First-principles data

compound; space group; theory; volume per atom [A^3/atom]; experiment
C7H8N2; I-4, No. 82; r2SCAN+rVV10; 9; -
La3GdO4Br4; P4mm, No. 99; r2SCAN; 22; -
Rb2PuCl6; Cmc21, No. 36; r2SCAN+U; 31; Rb2PuCl6 (P63mc): volume = 31.11 Å³/atom (diffraction)
SrRh6Ga12; R-3m; r2SCAN; 17; -
K4CdBr6; R-3c, No. 167; r2SCAN+rVV10; 32; -
Ca4NTe2; I4/mmm, No. 139; r2SCAN+rVV10; 26; -
La9YMg2; P4/mmm, No. 123; r2SCAN; 35; -
ScMg2Au4Al; R-3m, No. 166; r2SCAN; 18; -
Sr2LaRuO6; P21/c, No. 14; r2SCAN; 15; -
CdCr2Se3S; Imm2, No. 44; r2SCAN; 22; -
Na2CoAuH6; P-3m1; r2SCAN; 11; -
NaCa2YCl8; P2/m; r2SCAN+rVV10; 27; -
Na2TiSnF8; Cmmm, No. 65; r2SCAN; 15; -
BaRhSn; P4/nmm, No. 129; r2SCAN; 29; -
La3Au2In3; P-62m, No. 189; r2SCAN; 28; -
CaMg14VO16; P4/mmm, No. 123; r2SCAN+U; 10; -